Simulation summary

We ran DFT-r2SCAN on triclinic Na<sub>3</sub>LiH<sub>4</sub>S<sub>4</sub> (P1) and found that its atomic volume is 20.3 Å^3/atom.
When CdHg2S3 (I-4m2) is calculated with Stillinger-Weber (force field), the atomic volume is 25.0 Å^3/atom.
We ran vdW-DF-C09 on rhombohedral ordered In<sub>0.5</sub>Ga<sub>0.5</sub>N (R-3m) and found that its atomic volume is 11.2 Å^3/atom.
We ran DFT-HSE06 on tetragonal BeCdGe<sub>2</sub>Bi<sub>4</sub> (I-4) and found that its atomic volume is 31.2 Å^3/atom.
We ran PET-OMAD-S (machine-learned potential) on tetragonal PtPdSn<sub>4</sub> (P4/mmm) and found that its atomic volume is 22.3 Å^3/atom.
We ran DFT-PBEsol on monoclinic ordered CdS<sub>0.75</sub>Te<sub>0.25</sub> (Cm) (-0.5% uniaxial strain along [100]) and found that its atomic volume is 26.8 Å^3/atom.
When tetragonal MgHfAu<sub>4</sub>Zn<sub>2</sub> (P4/mmm) is calculated with DFT-PBEsol, the atomic volume is 16.8 Å^3/atom.
Experimentally, CaGeO3 (Pnma) has a volume of 10.32 Å³/atom (diffraction). We ran DFT (LDA) on cubic CaGeO<sub>3</sub> perovskite and found that its atomic volume is 10.3 Å^3/atom.